Calculated properties

Experimentally, AgAlS2 (I-42d) has a volume of 20.80 Å³/atom (diffraction). With r2SCAN meta-GGA, we obtain for chalcopyrite silver aluminum sulfide a V/N of 21.2 Å³ per atom.
Calculations on cesium tetrachlorocuprate (Cs<sub>2</sub>CuCl<sub>4</sub>) (space group Pnma, orthorhombic) with B3LYP yield a calculated direct band gap of 2.76 eV.
In experiments on AgGaSe2 (I-42d), the volume is 24.42 Å³/atom (diffraction). With optB88-vdW, we obtain for chalcopyrite silver gallium selenide a V/N of 25.6 Å³ per atom.
In experiments on ZnS (P63mc), the band gap is 3.91 eV (2H, 2 K, gap at Gamma). Calculations on hexagonal zinc sulfide (single point on the r2SCAN geometry) with G₀W₀@PBE yield a calculated direct band gap of 3.51 eV.